Ag6SiSO8 (I41/amd): theory against experiment

Lattice constant a
- calculated, r2SCAN: 6.926 Å
- expt.: 7.06 Å (diffraction)

Volume
- calculated, r2SCAN: 13.56 Å³/atom
- calculated, MACE-MPA-0 (machine-learned potential): 14.29 Å³/atom
- calculated, PBEsol: 13.23 Å³/atom
- calculated, r²SCANh: 13.58 Å³/atom
- calculated, r²SCAN+rVV10: 13.3 Å³/atom
- expt.: 13.75 Å³/atom (diffraction)

Lattice constant c
- calculated, r2SCAN: 18.06 Å
- expt.: 17.66 Å (diffraction)